DFT results

1. orthorhombic InBa₃As₃ (space group Pnma): HSE06 calculated energy gap 1.1 eV
2. tetragonal Pd₄Mg₃Si (space group P4/mmm): r²SCAN+rVV10 ρ 7.23 g/cm³, formation energy with respect to competing phases 63 meV atom⁻¹, atomization energy per atom 4.13 eV/atom, density of states at the Fermi energy 0.35 per eV per atom
3. tetragonal Ga₂Pd₅Y (space group I4/mmm): r2SCAN ρ 9.96 g/cm³, formation energy with respect to competing phases 10 meV atom⁻¹, atomization energy per atom 4.58 eV/atom, density of states at the Fermi energy 0.24 per eV per atom
4. gamma-magnesium silver antimonide: r2SCAN bulk modulus 66 GPa
5. cubic AgRu₁₆Si₁₅ (space group Fm3̄m): r2SCAN bulk modulus 273 GPa
6. Na2BaTa2O7 (space group I4/mmm): r²SCAN+rVV10 formation energy -3.0 eV/atom
7. monoclinic lanthanum(III) tungstate (space group C2/c): r2SCAN magnetic moment per atom 0.0 μ_B/atom
8. Ca2Zn6Al (space group P-3m1): r²SCAN+rVV10 ρ 5.06 g/cm³, formation energy with respect to competing phases 45 meV atom⁻¹, atomization energy per atom 2.28 eV/atom, density of states at the Fermi energy 0.37 per eV per atom
9. monoclinic Zn₃CuSr₃ (space group C2/m), (201̄) facet: RPBE carbon adsorption energy calculated with the RPBE functional 3.00 eV
10. MgIn2N2 (space group R-3m), interstitial H: r²SCAN, against HSE06's band edges defect formation energy of interstitial hydrogen in the +1 charge state for E_F at the top of the valence band -0.27 eV
11. orthorhombic Ga₇Cu₅Sc (space group Imm2), (001) facet: r2SCAN surface energy 1.0 J/m²
12. triclinic Na₄Ge₂Te₅ (space group P1̄): HSE06 calculated minimum direct band gap 1.75 eV, calculated band gap with SOC 1.61 eV
13. Cd3Bi4As2 (space group P-1), (10-1) surface: r²SCAN+rVV10 workfunction 4.2 eV
14. Ruddlesden–Popper Ti₂Sr₃O₇ (space group I4/mmm): r²SCAN for the defects, against the other code's G0W0 band edges p-type doping limit above the G0W0 VBM 1.50 eV, n-type doping limit below the G0W0 CBM -1.14 eV
15. orthorhombic In₃Pd₂Y₃ (space group Cmcm): r2SCAN ρ 7.22 g/cm³, formation energy with respect to competing phases 79 meV atom⁻¹, atomization energy per atom 4.23 eV/atom, density of states at the Fermi energy 0.76 per eV per atom
16. wolframite InTaO4 (space group P2/c), interstitial Cu: r²SCAN, against HSE06's band edges donor ionization energy 0.64 eV, distance of the deepest charge transition level from the closer band edge 2.64 eV
17. cubic InNiSb (space group F4̄3m): r²SCAN+rVV10 magnetic moment per atom 0.0 μ_B/atom
18. Mg4ZnSe5 (space group P21), (20-1) surface: r2SCAN surface energy 0.5 J/m²
19. triclinic IrPb₁₅K₈Cs₈Cl₄₈ (space group P1): r²SCAN+rVV10 ρ 4.08 g/cm³, formation energy with respect to competing phases 57 meV atom⁻¹, atomization energy per atom 3.38 eV/atom
20. rhombohedral Bi₄Te₃S₃ (space group R3m): HSE06 calculated energy gap 0.7 eV [expt.: Bi2Te1.5S1.5 (alloy, R-3m): band gap 0.2 eV (ARPES at 10-80 K)]
21. rhombohedral SrB₂S₄ (space group R3̄): r²SCAN+U ΔSCF, scaled to measurement estimated energy of the first Ce³⁺ 4f–5d absorption band 2.91 eV
22. ZrZn3 (space group P63/mmc): LDA ρ 7.88 g/cm³, formation energy with respect to competing phases -21 meV atom⁻¹, density of states at the Fermi energy 0.39 per eV per atom
23. tetragonal lithium thiogallate (space group I4̄2d), (211) facet: r²SCAN+rVV10 surface energy 0.8 J/m²
24. Sr2NiGa (space group R3m): r2SCAN V/N 32 Å³ per atom